PBE run on zinc-blende SiGe (space group F-43m) finished: V/N = 21.9 Å³ per atom
PBEsol run on GaAlAs2 (space group Pmn21), (110) facet, d_slab = 7.2 Å finished: ionization potential = 4.44 eV
r²SCAN run on Sr2GaVO6 (space group Fm-3m), neutral Ga-on-V antisite, 40-atom cell finished: maximum local spin moment = 0.005 μ_B
PBE+D3(BJ) run on HfTiS2Se2 (space group Pm), sheet, 1 ML finished: ΔHf = -1.27 eV atom⁻¹
PBE run on rubidium trisulfide (Rb2S3) (space group Cmc21) finished: ΔHf = -0.81 eV atom⁻¹
MACE-MPA-0+D3(BJ) (machine-learned potential) run on zinc-blende aluminum nitride, (110) facet, d_slab = 6.2 Å finished: surface energy γ = 2.62 J m⁻²
r²SCAN run on HfNi3 (space group P63/mmc) finished: electronic density of states near the Fermi level (within about 0.4 eV) = 0.362 states/eV per atom
PBE run on Pt2S2SeTe (space group P3m1), Cl substituting for S (site 2 of 2), 1 in 8 finished: electronic density of states near the Fermi level (within about 0.4 eV) = 0.333 states/eV per atom
PET-OMAD-S (machine-learned potential) run on Mo3Te2Se4, sheet (remark: doubtful: the cell and its end members may not have kept one structure) finished: ΔE_mix vs. isostructural 2D MoTe2 and 2D MoSe2 = 2.342 meV atom⁻¹
optB86b-vdW run on Si3P4 (space group P63/m) (remark: doubtful: it includes the strain energy of another functional's geometry) finished: ΔHf = 0.10 eV atom⁻¹
r²SCAN run on alpha-quartz SiO2 (space group P3221), B substituting for Si, 1 in 9 (remark: doubtful: it includes the strain energy of another functional's geometry) finished: substitutional energy = 4.66 eV
r2SCAN+rVV10 run on rhombohedral boron nitride finished: hole effective mass (harmonic mean over directions) = 0.937 m₀
LDA run on In2AsSb (space group R-3m), (11-20) surface, 8.3 Å film finished: electron work function = 4.83 eV
LDA run on In3GaTe2Se2 (space group P3m1), Pb substitutional on In (next to 1 In and 3 Se), 1-in-12 replacement (remark: doubtful: the moment doesn't fit the electron count, so bands are partly filled on this k-mesh) finished: net μ_spin per cell = 0.557 μ_B, maximum local spin moment = 0.067 μ_B
PBEsol run on Sc2InN3 (space group Immm), (001) facet, d_slab = 4.8 Å finished: avg. NN distance rNN = 2.229 Å, height difference between the highest and lowest nuclei in the film = 3.240 Å, closest atom–atom distance = 2.186 Å
PBE run on TiFeSb4 (space group I422), (100) facet, d_slab = 10.0 Å finished: avg. NN distance rNN = 2.718 Å, height difference between the highest and lowest nuclei in the film = 8.842 Å, closest atom–atom distance = 2.634 Å
PBEsol run on Sn4S3Se3Te2 (space group Pm) finished: mean separation ⟨d⟩ between tin and its 6 closest neighbors = 2.729 Å
PBEsol run on BaPbSn2O6 (space group Fm-3m) finished: ΔHf = -1.88 eV atom⁻¹
PBE+D3 run on 2H-tin disulfide (space group P-3m1), sheet, 4-layer-thick film finished: ionization potential = 6.82 eV; vs experimental value: SnS2 (P-3m1): ionisation energy 6.44 eV (single crystal, 300 K, slight surface contamination, possible band bending, XPS)
PBEsol run on D022 NbPd3 (space group I4/mmm), (100) surface, 7.8 Å film finished: surface energy γ = 2.43 J m⁻²
r2SCAN+D3(BJ) run on monoclinic arsenic triselenide (space group P21/c) finished: ΔHf = -0.13 eV atom⁻¹; vs experimental value: formation enthalpy -85.9 kJ/mol (at 298 K, by fluorine combustion calorimetry)
PBEsol run on sodium niobate (NaNbO3) (space group R3c), (11-20) facet, d_slab = 11.0 Å finished: surface energy γ = 0.94 J m⁻²
LDA run on hexagonal sodium bismuthide (space group P63/mmc), (0001) facet, d_slab = 14.0 Å (remark: doubtful: it includes the strain energy of another functional's geometry) finished: surface energy γ = 0.40 J m⁻²
PBE0@PBE run on H4NBr (space group P-43m), (110) facet, d_slab = 8.4 Å finished: calculated Eg = 5.60 eV
PBEsol run on VFe (space group R-3m) finished: mean ρ0 × λ over crystal directions = 5.285 10⁻¹⁶ Ω m², resistivity–mean free path product in the basal plane = 5.297 10⁻¹⁶ Ω m², out-of-plane (c-axis) ρλ product = 5.260 10⁻¹⁶ Ω m²
r²SCAN run on hexagonal tungsten disilicide finished: calculated electronic gap between occupied and empty levels = 0.133 eV
r²SCAN run on HfGeTi2O8 (space group P3) finished: calculated largest energy gap near the Fermi level = 4.028 eV, calculated electronic gap between occupied and empty levels = 4.028 eV
PET-MAD-S 1.6+D3(BJ) (machine-learned potential) run on Cd4Te3Se (space group P-43m) finished: CdTe–CdSe mixing energy (F-43m endmembers as reference) = 9.319 meV atom⁻¹
PBEsol run on HfTiTa2Si8 (space group Pm), neutral vacant Si site (site 5 of 8), 24 atoms/cell finished: electronic density of states near the Fermi level (within about 0.4 eV) = 0.306 states/eV per atom
PBEsol run on Lu3Pt2NiBi3 (space group Imm2), (010) facet, d_slab = 20.6 Å finished: electron work function = 3.76 eV
PBE+D3(BJ) run on ZrSSe (space group P3m1), sheet, 2-layer-thick film finished: avg. NN distance rNN = 2.598 Å, vertical distance between the top and bottom atoms = 8.956 Å, average interlayer spacing = 5.904 Å
PBE run on PbSn3O8 (space group Cmmm), (010) facet, d_slab = 10.4 Å finished: ionization potential = 7.20 eV